formula; symmetry; observed; theory; result
Ca4 O6 Pt1; R-3c; volume 12.87 Å³/atom (296 K, diffraction); DFT-r2SCAN; mean atomic volume 12.8 Å³/atom
Bi2 Se6 Sn3; Cmcm; -; DFT-r2SCAN; theoretical band-gap energy 0.32 eV
HfO2: monoclinic HfO2 with 1 Mg and 1 O added, in charge state +2, structure 41fc81; -; -; PBEsol; total energy change from the initial state -0.07 eV
Ge1 I2 La2; R-3m; -; DFT-HSE06; theoretical band-gap energy 0.70 eV
Cu9 Rb2 S6; P2; -; DFT-r2SCAN; net spin moment 0.00 μB per atom
C1 La3 Sn1; Pm-3m; -; DFT-r2SCAN; net spin moment 0.00 μB per atom
TiP4; C2/c; -; DFT-r2SCAN; "site magnetic moment (max.) 0.57 μB; net magnetization 0.00 T; magnitude of the spin polarization at the Fermi level 0.0 %; E(lowest non-FM order) − E(FM) -17 meV per magnetic atom"
IrF3; R-3c; volume 12.13 Å³/atom (diffraction); r2SCAN+rVV10; mean atomic volume 11.8 Å³/atom
Co1 Ge2 Mn2; P-6m2; -; DFT-r2SCAN; "mass density 7.14 g/cm³; cohesive energy per atom 3.95 eV atom⁻¹; electronic DOS g(E_F) 0.412 per eV per atom"
(001) Ba1 Be2 Ge2 surface; I4/mmm; -; DFT-PBE; E_vac − E_F 2.01 eV
C3 Hg2 Nb4; P-3m1; -; r2SCAN+rVV10; mean atomic volume 14.2 Å³/atom
Ba1 F6 Zr1; Cmme; volume 15.02 Å³/atom (293 K, diffraction); DFT-r2SCAN; mean atomic volume 15.0 Å³/atom